Calculated properties

rSCAN gives ZrNbC [P3m1] (1 + 1 superlattice) a V/N of 15.4 Å^3/atom.

vdW-DF3-opt1 gives rutile NbO2 [P42/mnm] a V/N of 11.8 Å^3/atom. Measurements on NbO2 (I41/a) find a volume of 11.69 Å³/atom (diffraction).

PET-OMat-S (machine-learned potential) predicts that monoclinic CsNaZn2AsP [Pm, #6] (2 + 2 superlattice) has a V/N of 26.2 Å^3/atom.

MACE-MPA-0 (machine-learned potential) predicts that orthorhombic Co3Ni3Pt2 [Pmmm, #47] (1 + 1 superlattice) has a V/N of 12.3 Å^3/atom.

HSE06 hybrid DFT gives tetragonal ordered ZnTe0.5Se0.5 [I-42d, #122] a V/N of 25.9 Å^3/atom.

HSE06 hybrid DFT gives rhombohedral ZnCdTi2O6 [R3, #146] (2 + 2 superlattice) a V/N of 10.8 Å^3/atom.

mBEEF predicts that hexagonal Hf2Nb2C2SeS [P-6m2, #187] (1 + 1 superlattice) has a V/N of 14.5 Å^3/atom.

rigid-ion Morse (force field) gives tetragonal GeO2 [I41/amd, #141] a V/N of 10.2 Å^3/atom. Experiment gives GeO2 (P42/mnm) a volume of 9.26 Å³/atom (diffraction).

r2SCAN meta-GGA predicts that orthorhombic VWNi8 [Pmmn, #59] (2 + 2 superlattice) has a V/N of 11.2 Å^3/atom.

PET-MAD-S 1.6 (machine-learned potential) predicts that tetragonal ordered Mg0.5Cd0.5At2 [I-4, #82] (3 + 3 superlattice) (remark: doubtful: it relaxed to a cell whose proportions differ from the given one's by over 8%) has a V/N of 44.1 Å^3/atom.

SevenNet-l3i5 (machine-learned potential) predicts that monoclinic ordered InSe0.5S0.5 [P2/m, #10] (1 + 1 superlattice) (remark: doubtful: it relaxed to a cell whose proportions differ from the given one's by over 8%) has a V/N of 28.4 Å^3/atom.

HSE06 hybrid DFT gives rhombohedral Nb3TaTiMo2 [R3m, #160] (1 + 1 superlattice) a V/N of 16.9 Å^3/atom.

DFT (PBEsol) gives tetragonal ordered Mo0.5W0.5 [P4/nmm, #129] (4 + 4 superlattice) a V/N of 15.5 Å^3/atom.

PET-MAD-S 1.6 (machine-learned potential) predicts that tetragonal Sc4BC [P-4m2, #115] (2 + 2 superlattice) has a V/N of 18.8 Å^3/atom.

PET-OMAD-S (machine-learned potential) predicts that orthorhombic Hf2TiN [Cmmm, #65] has a V/N of 16.0 Å^3/atom.

r2SCAN meta-GGA predicts that monoclinic Ti2Co2SiGe [P21/m, #11] (2 + 2 superlattice) has a V/N of 13.2 Å^3/atom.

HSE06 hybrid DFT gives orthorhombic SrLaRh [Cmcm, #63] a V/N of 33.0 Å^3/atom.

DFT (PBEsol) predicts that orthorhombic Rh4Co2Al3Pt3 [Cmmm, #65] (2 + 2 superlattice) has a V/N of 13.3 Å^3/atom.

SevenNet-l3i5 (machine-learned potential) predicts that trigonal NbMoNi6 [P-3m1, #164] (2 + 2 superlattice) has a V/N of 12.1 Å^3/atom.

r2SCAN meta-GGA gives tetragonal TaRhCu [I4mm, #107] a V/N of 14.6 Å^3/atom.

MACE-MPA-0 (machine-learned potential) gives orthorhombic TlRbLi2TeSe [Pmm2, #25] (3 + 3 superlattice) a V/N of 29.2 Å^3/atom.

HSE06+D3 predicts that monoclinic GeSeS [P21/c, #14] (2 + 2 superlattice) has a V/N of 27.5 Å^3/atom.

r2SCAN meta-GGA predicts that monoclinic Hf4Mo [C2/m, #12] has a V/N of 20.8 Å^3/atom.

r2SCAN meta-GGA predicts that cubic TiTcPdAl [F-43m, #216] has a V/N of 14.4 Å^3/atom.